WNi2 (space group I4/mmm) / r2SCAN+rVV10 / enthalpy of formation 0.03 eV atom⁻¹
Cu3VSSe3 (space group R3m) / DFT-PBEsol / CBM effective mass 1.50 m_0
B4N2PAs (space group Pmm2) / rev-vdW-DF2 / V/N 12.7 Å³ per atom
Hg2InGa4 (space group C2/m) / PET-MAD-S 1.6 (machine-learned potential) / V/N 21.3 Å³ per atom
FeCo2Sn (space group P4/mmm), biaxially strained by -0.8% in the (001) plane / PBEsol+SOC / mean density of states in a window of roughly ±0.2 eV centred on EF 0.942 states/eV per atom / largest single-site spin moment (m_max) 2.749 μ_B / max. abs. orbital moment on a single atom 0.075 μ_B
LaSc3As4Se4 (space group Pm) / DFT (LDA) (remark: doubtful: it includes the strain energy of another functional's geometry) / enthalpy of formation -1.33 eV atom⁻¹
C9H5N (space group P-1), under 1 GPa / HSE06+D3(BJ) / calculated minimum direct band gap 3.944 eV
ScBi2Sb (space group Cmc21) / DFT-PBEsol / V/N 26.4 Å³ per atom
CaInI3 (space group Cmcm) / vdW-DF3-opt1 / total-energy difference E − E_R3m -103.1 meV/atom
SiHBr3 (space group P63) / HSE06+D3 / calculated energy gap 6.15 eV
AgGaSe2 (space group P-4m2) / DFT-PBEsol / V/N 24.3 Å³ per atom; vs measured: AgGaSe2 (I-42d): volume = 24.26 Å³/atom (diffraction)
Ga5PAs4 (space group Imm2), biaxially strained by +3% in the (001) plane / DFT (LDA) / strain energy 14.23 meV/atom / mean in-plane stress (negative in compression) 3.357 GPa
SrSbO3 (space group C2/m) / TASK (remark: doubtful) / harmonic mean of the directional hole effective masses 0.817 m_0
C10H14O4Pt (space group P-1), under 1.5 GPa / DFT (LDA) / CBM effective mass 2.14 m_0
RuCu3Al5 (space group I-4m2) / PET-OMat-S (machine-learned potential) / isotropic shear modulus μ (Hill approximation) 33.59 GPa / Young's modulus (Voigt–Reuss–Hill average) 91.39 GPa / second-order elastic constant C11 137.0 GPa / second-order elastic constant C12 102.4 GPa / second-order elastic constant C13 88.00 GPa / second-order elastic constant C33 152.4 GPa
In4Ga2Se5S (space group P3m1), at 8 GPa / rev-vdW-DF2 / harmonic mean of the directional hole effective masses 0.292 m_0